Simulation summary

tetragonal Sr₅Mn₅O₁₃ in P4/m / r²SCAN+U / shear modulus: 87 GPa / Young's modulus: 214 GPa
orthorhombic Cs₂Pt₄Ge₃Si in Pnma / r2SCAN / density: 8.25 g/cm³ / energy above competing phases: 17 meV/atom / cohesive energy: 4.57 eV/atom / states at Fermi level: 0.21 per eV per atom
tetragonal LiPaO₃ in I4₁/amd / r²SCAN+rVV10 / net moment: 0.00 μB/atom
tetragonal Sc₃ZrTiN₅ in I4mm, (1 1 0) surface plane / PBEsol / work function: 2.49 eV
orthorhombic YGe₂ in Cmcm / r2SCAN / calculated band gap: 0.00 eV; vs expt.: YGe2 (phase not stated): band gap 0 eV (a metal, no gap)
monoclinic GeSeS in P2₁/c / DD-RSH-CAM with spin-orbit coupling / calculated band gap: 3.47 eV
tetragonal CaScGe in P4/nmm / r2SCAN / mean energy of a set of vacancies: 1.67 eV
tetragonal Pb₉TiO₁₁ in P4 / r²SCAN+rVV10 / energy of formation: -1.52 eV/atom
half-Heusler TiCoSb in F-43m / r²SCAN+rVV10 / density: 7.64 g/cm³ / energy above competing phases: -284 meV/atom / cohesive energy: 4.90 eV/atom
tetragonal K₂Ge₂SiO₇ in P4̄2₁m, (0 0 1) surface plane / r²SCAN+rVV10 / ionization energy: 3.91 eV
tetragonal Sr₇Al₄O₁₂Te in P4/mmm / r2SCAN / density: 5.04 g/cm³ / energy above competing phases: 49 meV/atom / cohesive energy: 5.70 eV/atom
tetragonal La₄ThAu₂Bi in I4/mcm, neutral Bi vacancy / r²SCAN+rVV10 / change of the net moment by a vacancy: 1.45 μB
tetragonal Ta₄MoS₂ in I4/mmm / r²SCAN+rVV10 / calculated band gap: 0.00 eV
monoclinic BeF₂ in C2/m / r²SCAN+rVV10 / volume: 15.1 Å³/atom; vs expt.: BeF2 (P6222): volume 12.43 Å³/atom (diffraction)
CaNiIr in Imma, (211) surface, no spin / PBEsol / work function: 3.57 eV
monoclinic Ga₂Si₂O₇ in P2₁/c, carriers: electrons / HSE06 with spin-orbit coupling where it matters, over all directions / mean electron mass: 0.43 m_e
Ni3Ga2Al in P-3m1 / r2SCAN / shear modulus: 61 GPa / Young's modulus: 163 GPa
tetragonal Ba₂AgTaO₅ in P4/mmm / r2SCAN / net moment: 0.00 μB/atom
orthorhombic Y₂NiSi₃ in C222₁ / r2SCAN / energy of formation: -0.89 eV/atom
Sr2NbO4 in Cmce / r2SCAN / energy of formation: -3.04 eV/atom
trigonal CsLi₁₇Nb₁₈O₃₆ in P3̄m1 / r2SCAN / volume: 9.8 Å³/atom
AgTi3Te6 in P-31m / r2SCAN (remark: the magnetic order is undecided) / largest atomic moment: 0.48 μB / magnetisation: 0.04 T / size of the spin polarisation at Fermi level: 64 % / lead of parallel spins over the best other order: -2 meV per magnetic atom
cubic Y₆Pd₁₆Ga₇ in Fm3̄m, C interstitial / r2SCAN / binding energy of one added C atom: 0.43 eV / volume that one added C atom takes up: -3.8 Å³ / change of the cell's net moment with one C atom added: 0.00 μB
Mg17AlTe18 in P2/m / r2SCAN / energy of formation: -0.99 eV/atom